Computed values

PBE run on Si2 Yb1 Zr1 (Amm2, No. 38), (010)-oriented surface, 8.2 Å thin film finished: E_vac − E_F = 3.60 eV
PBE+D2 run on SiGe7 (P3m1), neutral Si-on-Ge antisite (site 7 of 7), 32-atom cell, Ge-rich (remark: doubtful: it includes the strain energy of another functional's geometry) finished: defect formation energy = -0.12 eV
PBE run on Mg1 P2 Si1 (Pna21, No. 33), (010)-oriented surface, 4.0 Å thin film finished: surface energy = 0.61 J/m^2
PBEsol run on ordered In0.4Ga0.4Al0.2As0.8P0.2 (Cm, No. 8) finished: atomic volume = 24.2 Å3/atom
r2SCAN run on ordered Mg0.25Cd0.75S (Pm-3m, No. 221) finished: m_h* (harmonic average over directions) = 0.488 m_e, highest Γ-point phonon frequency of the simulation cell = 269.9 1/cm, alloy formation enthalpy from the Fm-3m parent compounds CdS and MgS = 21.82 meV atom⁻¹
PBE run on Cs (P63/mmc), (0001) surface, 8.8 Å film finished: E_vac − E_F = 2.07 eV; vs measured: Cs (Im-3m): work function = 1.9 eV (photoelectric)
PBE run on B3 In1 Sb4 (Pmm2, No. 25) finished: atomic volume = 22.0 Å3/atom
PET-OMat-S (machine-learned potential) run on Ag4 Li3 Mg1 (Im-3m, No. 229) finished: Hill-averaged shear modulus G_H = 12.90 GPa, E_Hill = 35.39 GPa, highest Γ-point phonon frequency of the simulation cell = 312.2 1/cm, alloy formation enthalpy from the Pm-3m parent compounds MgAg and LiAg = -1.247 meV atom⁻¹, Hill-averaged Poisson ratio = 0.372
r²SCAN+rVV10 run on Cd (I4/mmm, No. 139), (110)-oriented surface, 13.6 Å thin film finished: D(E) averaged from about 0.2 eV below to about 0.2 eV above E_F = 0.295 states/eV per atom
PET-OMat-S (machine-learned potential) run on Al2 Co1 Ni1 (P21, No. 4) (remark: without LO-TO splitting) finished: highest Γ-point phonon frequency = 395 1/cm
PBE run on Al2 As2 Ga1 P1 (I-4m2, No. 119) finished: lattice parameter a = 4.008 Å, length of lattice vector c = 16.93 Å, density = 3.719 g/cm3, average nearest-neighbor distance = 2.440 Å, shortest interatomic contact = 2.410 Å
PBEsol run on Ag1 F2 Li1 (R-3m, No. 166), (10-10)-oriented surface, 5.1 Å thin film finished: surface energy = 0.41 J/m^2
PBEsol run on Al3 B1 Ga5 N12 Sc3 (P31m, No. 157) finished: conduction-band effective mass = 0.27 m_e
PBE run on monoclinic ZrO2 (P21/c), (010) surface, 5.2 Å film finished: CBM depth below vacuum = 1.67 eV; vs measured: ZrO2 (phase not stated): electron affinity = 2.07 eV
MACE-MPA-0 (machine-learned potential) run on Al2 Ga2 O8 Si1 (C2/m, No. 12) finished: bulk modulus = 173 GPa
HSE06@PBE run on Ga1 S1, two-dimensional crystal finished: CBM depth below vacuum = 3.51 eV
r2SCAN run on rock salt TiN finished: atomic volume = 9.5 Å3/atom; vs measured: volume = 9.51 Å³/atom (diffraction)
PBE run on RuSeTe (Pmn21), neutral Ru-on-Se antisite, 24-atom cell finished: average outward relaxation of the first-neighbor shell around the defect = -0.084 Å, maximum atomic displacement in the host lattice = 0.114 Å
r2SCAN run on Bi1 Sb1 Se1 Te2 (R3m, No. 160), two-dimensional crystal, 1L nanosheet (remark: doubtful) finished: CBM depth below vacuum = 4.23 eV
PBE run on ordered PbSe0.25S0.75, two-dimensional crystal finished: calculated E_g = 2.02 eV
HSE06 run on Cs2 Se1 (Pnma, No. 62), V_Cs^× center (3-fold site), calculated in a cell of 24 atoms finished: calculated largest spacing between adjacent energy levels near the Fermi level = 2.695 eV, calculated occupied-unoccupied gap = 0.229 eV, total spin moment per cell = 1 Bohr magnetons, largest local magnetic moment (spin contribution) = 0.092 Bohr magnetons
PET-OMAD-S (machine-learned potential) run on Ag4CaCdN2I2 (I4/mmm) (remark: doubtful: the cell and its end members may not have kept one structure) finished: alloy formation enthalpy from the P4/mmm parent compounds Ag2CaNI and Ag2CdNI = -28.31 meV atom⁻¹
HSE06@PBE run on Mg2 S3 Zn1 (P-3m1, No. 164), (11-20)-oriented surface, 7.3 Å thin film finished: calculated E_g = 2.66 eV
r2SCAN run on Cu3TaSe2S2 (Cmm2) finished: m_h* (harmonic average over directions) = 0.696 m_e, alloy formation enthalpy from the P-43m parent compounds Cu3TaS4 and Cu3TaSe4 = -3.210 meV atom⁻¹
PET-MAD-S 1.6+D3(BJ) (machine-learned potential) run on Mo2SSe2Te (P3m1), Bi substituting for Te, under +1.6% of biaxial strain in the (0001) plane, 1 in 4 finished: substitution energy E_sub = 0.85 eV
HSE06 run on B3 TiC, (110)-oriented surface, 8.3 Å thin film (remark: doubtful: the step to a band edge, which was taken from another method's bands, may not hold here) finished: calculated E_g = 0.74 eV
r2SCAN run on C3 Si20 Sn1 (P3m1, No. 156) finished: D(E) averaged from about 0.4 eV below to about 0.4 eV above E_F = 0.117 states/eV per atom
PBE run on SnSiGeC (Pmm2) finished: density = 5.188 g/cm3, average nearest-neighbor distance = 2.128 Å, mean separation ⟨d⟩ between germanium and its 4 closest neighbors = 2.607 Å, mean separation ⟨d⟩ between carbon and its 4 closest neighbors = 2.092 Å
r2SCAN run on Ni3 S4 (I41/amd, No. 141), V_Ni^× center (4-fold site), 28-site supercell, μ_S at the S-rich limit (remark: doubtful: it includes the strain energy of another functional's geometry) finished: defect formation energy = 0.29 eV
PBE run on tetragonal BaNi2As2, (101)-oriented surface, 3.8 Å thin film finished: E_vac − E_F = 4.31 eV
LDA run on epsilon-TiO, (10-10)-oriented surface, 15.6 Å thin film finished: D(E) averaged from about 0.2 eV below to about 0.2 eV above E_F = 0.431 states/eV per atom
PBEsol run on Ge1 Hf1 N8 Si4 (Pm, No. 6) finished: conduction-band effective mass = 0.54 m_e